Calculated properties

Q: What does PET-OMat-S (machine-learned potential) give for GaAl3N4 (Pm) (Pm order with 38% unlike pairs)?
A: The average volume per atom is 10.9 Å³/atom.

Task: estimate the PBE result for cubic barium zirconate (-1% isotropic strain within the (111) plane).
Answer: average volume per atom 14.9 Å³/atom
In experiments on unstrained BaZrO3 (Pm-3m), the volume is 14.73 Å³/atom (diffraction).

Task: estimate the PBEsol result for InGa5As6 (P3m1).
Answer: average volume per atom 23.6 Å³/atom

Task: estimate the PBE+U result for Ca2FeAlO5 (Ima2).
Answer: average volume per atom 12.3 Å³/atom

Task: estimate the PBE result for CdMgC2S6 (R-3) (-0.5% biaxial strain in the (0001) plane).
Answer: average volume per atom 19.7 Å³/atom

Task: estimate the PBEsol result for VNbCSi (R3m).
Answer: average volume per atom 12.6 Å³/atom

Q: What does PBE give for Zr2PbBaO6 (Pmm2) (under uniaxial strain of -0.8% in the [001] direction)?
A: The average volume per atom is 15.2 Å³/atom.

Task: estimate the PBE result for PbGeBi2 (P3m1).
Answer: average volume per atom 35.2 Å³/atom